First-principles data

## HfSSe (P-3m1)
optB88-vdW results
bulk modulus B: 37 GPa

## MgCd₂Se₃ (P2₁), +1% uniaxial strain along [010]
PET-OMAD-S (machine-learned potential) results
V/N: 28 Å^3/atom

## Sn2TiSiO8 (I-4m2)
PBE+U results
calculated lowest direct band-gap energy E_dir: 1.870 eV

## Li₂HCl (P4/mbm)
PET-OMAD-S (machine-learned potential) results
lowest zone-centre optic mode frequency (negative when imaginary): -229.3 cm-1

## O1-nickel(IV) oxide (P-3m1)
r2SCAN+rVV10 results
remark: without LO-TO splitting
ω_max(Γ): 682 cm-1

## magnesium chromate(VI) (Cmcm), +1% uniaxial strain along [001]
DFT-PBEsol results
calculated lowest direct band-gap energy E_dir: 2.415 eV

## TiVMoN₃ (P3m1)
DFT-PBE results
length of lattice vector a: 2.950 Å
cell parameter along the c axis: 7.547 Å
ρ: 6.911 g/cc
average nearest-neighbor distance ⟨dNN⟩: 2.093 Å

## Sr₂LaTaAs₄ (C2/m), +1% uniaxial strain along [010]
optB86b-vdW results
V/N: 26 Å^3/atom

## Sc₂GaAl₃N₆ (Cm)
PBE0 results
calculated band gap Eg: 5.0 eV

## SnSSe, two-dimensional (2D) nanosheet
HSE03 results
calculated lowest direct band-gap energy E_dir: 1.124 eV

## HfWN2 (P-6m2), +1.12% shear strain between [0001] and [11-20]
DFT-PBEsol results
electronic density of states near the Fermi level (within about 0.2 eV): 0.328 states/eV per atom
mean Fermi speed: 2.774 10⁵ m/s
E(ε) − E(0): 0.710 meV per atom
stress in shear: 1.882 GPa

## defect chalcopyrite mercury gallium sulfide
HSE06@PBE results
calculated band gap Eg: 2.4 eV
measured: band gap 2.84 eV (single crystal, photoelectric measurements)

## zincblende gallium(III) nitride
DFT (LDA) results
mean electronic dielectric constant ε∞: 6.207
long-wavelength index of refraction (isotropic average): 2.491
ne − no: 0.000
measured: electronic permittivity 5.35 (zinc blende, single crystal, 300 K), refractive index 2.5 (zincblende, at 413 nm)

## WS2, sheet
DFT-PBE results
remark: doubtful
directional harmonic mean hole mass ⟨1/mh*⟩⁻¹: 0.410 m_0

## fcc nickel
DFT-PBEsol results
elastic stiffness c12: 186.1 GPa
elastic stiffness c44: 150.7 GPa
largest local spin magnetic moment μ_spin: 0.662 Bohr magnetons
νH: 0.296
vL (polycrystal): 6.339 km s⁻¹
polycrystalline transverse sound velocity: 3.411 km s⁻¹
measured: C12 147.3 GPa (fcc), C44 125 GPa (cubic, single crystal, 298 K), ordered moment 0.62 μB (for Ni, neutron scattering), Poisson's ratio 0.31 (293 K), longitudinal speed of sound 5.6 km/s (approximate), transverse speed of sound 2990 m/s (polycrystal, unmagnetized)

## WSiC₂ (P3m1)
DFT-r2SCAN results
remark: doubtful: it includes the strain energy of another functional's geometry
formation energy from the elements: 0.2 eV per atom